monoclinic CIn₅N₂P₂ (C2/m, No. 12)
functional: DFT (LDA)
remark: doubtful: it includes the strain energy of another functional's geometry
ΔHf: 0.44 eV per atom

monoclinic S₁₀Sn₂Ti₂V (C2/m, No. 12), ultrathin sheet, 1L nanosheet
functional: r2SCAN+D3(BJ)
ΔHf: -0.97 eV per atom

triclinic GaInSe₂ (P1̄, No. 2)
functional: DFT-PBEsol
ΔHf: -0.45 eV per atom

tetragonal MgMo₂Si₂ (P4/mbm, No. 127)
functional: TM
remark: doubtful: it includes the strain energy of another functional's geometry
ΔHf: -0.44 eV per atom

orthorhombic CsNO₃Os (Pnma, No. 62)
functional: DFT-PBEsol
ΔHf: -1.00 eV per atom

monoclinic Hf₂Se₄TaTe₂ (C2/m, No. 12), ultrathin sheet, 1L nanosheet
functional: DFT-r2SCAN
remark: doubtful: it includes the strain energy of another functional's geometry
ΔHf: -1.10 eV per atom

monoclinic AgHg₃Pd₃ (C2/m, No. 12)
functional: WC
remark: doubtful: it includes the strain energy of another functional's geometry
ΔHf: -0.36 eV per atom

hexagonal Ag₃Pt (P6̄m2, No. 187)
functional: DFT (LDA)
remark: doubtful: it includes the strain energy of another functional's geometry
ΔHf: 0.01 eV per atom

hexagonal HfPdSb (P6̄2m, No. 189)
functional: N12
ΔHf: -0.71 eV per atom

orthorhombic Fe₂Pd₃Pt₃ (Fmmm, No. 69)
functional: SevenNet-l3i5 (machine-learned potential)
remark: not the ground state
ΔHf: -0.19 eV per atom

monoclinic Al₂GaInO₆ (C2/c, No. 15)
functional: WC
remark: doubtful: it includes the strain energy of another functional's geometry
ΔHf: -2.31 eV per atom

trigonal Cu₂P₂Sn (P3̄m1, No. 164)
functional: SevenNet-0 (machine-learned potential)
ΔHf: -0.05 eV per atom

trigonal BiCsF₆Hg (P312, No. 149)
functional: DFT-HSE06
ΔHf: -2.22 eV per atom

monoclinic Ga₃InO₁₆V₄ (C2, No. 5)
functional: DFT-PBEsol
ΔHf: -2.14 eV per atom

cubic In₅MgO₈ (F4̄3m, No. 216)
functional: DFT-HSE06
remark: doubtful: it includes the strain energy of another functional's geometry
ΔHf: -1.72 eV per atom

monoclinic Gd₃O₁₂Sc₄Y (Pm, No. 6)
functional: DFT-PBEsol
ΔHf: -3.61 eV per atom

La6Ni4N6SbP3 (Amm2)
functional: PET-OMat-S (machine-learned potential)
ΔHf: -1.14 eV per atom

orthorhombic Ge₂Hf₂NbTa (Immm, No. 71)
functional: DFT-r2SCAN
ΔHf: -0.66 eV per atom

hexagonal CaInPt₂ (P6₃/mmc, No. 194)
functional: rev-vdW-DF2
remark: doubtful: it includes the strain energy of another functional's geometry
ΔHf: -0.70 eV per atom

Ag3Zn3In (P63/m)
functional: DFT-PBEsol
ΔHf: -0.04 eV per atom

monoclinic Nb₂PdSe₅Te (Cm, No. 8)
functional: DFT-HSE06
remark: doubtful: it includes the strain energy of another functional's geometry
ΔHf: -0.79 eV per atom

Sb3As5Se12 (Pm)
functional: DFT (LDA)
remark: doubtful: it includes the strain energy of another functional's geometry
ΔHf: -0.12 eV per atom

tetragonal Ga₂NiRhSr (I4̄m2, No. 119)
functional: PET-OMat-S (machine-learned potential)
ΔHf: -0.52 eV per atom

triclinic copper(II) hexafluorosilicate (P1̄, No. 2)
functional: WC
remark: doubtful: it includes the strain energy of another functional's geometry
ΔHf: -2.45 eV per atom

Sr2Ca3Bi2O2 (P-4m2)
functional: SCAN
ΔHf: -1.93 eV per atom

Hf2VSnSe8 (P2/m), sheet, 1 layer
functional: r2SCAN+D3(BJ)
remark: not the ground state
ΔHf: -0.95 eV per atom

orthorhombic CoGe₂Hf₃ (Pnma, No. 62)
functional: r2SCAN+rVV10
remark: doubtful: it includes the strain energy of another functional's geometry
ΔHf: -0.66 eV per atom

monoclinic tin dioxide (C2/m, No. 12)
functional: DFT-HSE06
ΔHf: -1.62 eV per atom
measured: SnO2 (rutile, P42/mnm): formation enthalpy -138.8 kcal/mol

tetragonal red lead (P4₂/mbc, No. 135)
functional: DFT (LDA)
remark: doubtful: it includes the strain energy of another functional's geometry
ΔHf: -1.22 eV per atom
measured: formation enthalpy -718.6 kJ/mol (298 K, Kubaschewski thermochemical tables)

monoclinic HfSeTe₅Ti₂ (Cc, No. 9)
functional: MACE-MPA-0 (machine-learned potential)
remark: doubtful: it includes the strain energy of another functional's geometry
ΔHf: -0.84 eV per atom

Cs2H4AsPO8 (C2)
functional: DFT-HSE06
ΔHf: -1.70 eV per atom

tetragonal Sc₅Se₄Si (I4/m, No. 87)
functional: MS1
remark: doubtful: it includes the strain energy of another functional's geometry
ΔHf: -1.51 eV per atom